First-principles data

When monoclinic aluminum niobate (C2/m, No. 12) is calculated with r2SCAN meta-GGA, the aa component of the lattice thermal conductivity tensor at 300 K (BTE with r2SCAN force constants) is 14.73 W/mK, the BTE-calculated b-direction phonon thermal conductivity κ_ph at 300 K in r2SCAN is 21.16 W/mK, the κ_L along c at 300 K (r2SCAN-BTE) is 15.19 W/mK, the phonon mean-free-path at a normalised accumulated thermal conductivity of 0.5 at 300 K (Peierls–Boltzmann equation, r²SCAN) is 76.0 nm, the average lattice thermal conductivity κ_L at 300 K without isotope scattering (Boltzmann transport equation, r2SCAN) is 17.07 W/mK and the four-phonon (4ph) share of scattering among the phonons responsible for heat transport at 300 K from the Peierls–Boltzmann equation in r2SCAN is 3.4 %. In experiments on AlNbO4 (C2/m), the thermal conductivity is 2 W/(m K) (polycrystal, 90.6% dense, 298 K, laser flash with DSC heat capacity).
We ran phonons alone in PBEsol, with the spins held in order, at 300 K on MnPd₇ (Fm3̄m, No. 225) and found that its electron mean free path due to electron-phonon scattering at 300 K is 18.4 nm and its resistivity due to electron-phonon scattering at 300 K is 7.29 μΩ-cm.
We ran HSE06, on the structure from r²SCAN+U, of the electrons alone, at long wavelengths on ZnV₃O₈ (Iba2, No. 45) and found that its n_max − n_min is 0.008 and its refractive index (RI) is 2.086.
When BaMg₂Sn₂ (P4/nmm, No. 129) is calculated with phonons alone in r²SCAN, at 300 K, the electronic mean free path ℓ at T = 300 K calculated with r²SCAN is 10.1 nm.
We ran r²SCAN+rVV10 on the (011̄5) facet of Ta₂Be₃Zn (R3̄m, No. 166) and found that its surface energy σ is 2.9 J m⁻².
When Magnéli phase V5O9 (P-1) is calculated with Meep, on r²SCAN+U, the extinction ratio of the wire grid at 365 nm is 6.9 dB and the transmission of the wire grid at 365 nm is 83 %.
When CaYTl (P63/mmc) is calculated with r2SCAN meta-GGA, the total magnetic moment per atom is 0.0 Bohr magnetons per atom.
We ran r²SCAN, with a core hole on Hf₃ZnN (Cmcm, No. 63) (element: Hf) and found that its mean Hf 4f7/2 core-level binding energy from core-hole calculations is 14.18 eV and its ΔE_B of Hf 4f7/2 (max − min over sites) is 0.05 eV.
When Cu₂CdGeTe₂S₂ (C2, No. 5) is calculated with r2SCAN meta-GGA, the B_0 is 62 GPa.
We ran Boltzmann equation in r²SCAN on Ni₂V₂O₇ (nickel pyrovanadate) (P2₁/c, No. 14) (remark: without scattering by spins) and found that its anisotropy factor κ_lat(max)/κ_lat(min) at T = 300 K from the BTE with the r2SCAN meta-GGA is 1.21, its lowest directional κ_L at 300 K (r2SCAN, phonon BTE) is 7.83 W/mK, its orientation-averaged phonon thermal conductivity at 300 K from r²SCAN Boltzmann transport calculations is 8.86 W/mK and its isotropically averaged lattice contribution to the thermal conductivity for a crystallite size of 50 nm at 300 K (DFT, r2SCAN) is 4 W/mK.
We ran r²SCAN+D4 on V2O5 (C2/m) and found that its crystal density is 3.46 g/cm3 and its decomposition energy (negative if stable) is 15 meV per atom. In experiments on V2O5 (Pmmn), the density is 3.357 g/cm³.
We ran r2SCAN meta-GGA on Zn₃BeS₄ (P4̄3m, No. 215) and found that its B_0 is 83 GPa.
When hexagonal perovskite Ba₅Nb₄O₁₅ is calculated with HSE06 hybrid DFT, the theoretical bandgap energy is 4.3 eV. When Ba5Nb4O15 (P-3m1) is measured, the band gap is 3.85 eV (layered perovskite).
When YCoSi₂ (Cmcm, No. 63) is calculated with phonons alone in PBEsol, at 300 K, the 300 K mean free path of conduction electrons is 5.4 nm.
We ran r²SCAN+rVV10 on SbSe (P-3m1) and found that its theoretical bandgap energy is 0.0 eV.
When Y3AlN (Pm-3m) is calculated with r2SCAN meta-GGA, the crystal density is 4.71 g/cm3, the cohesion energy is 5.21 eV/atom and the DOS at the Fermi level is 0.40 per eV per atom.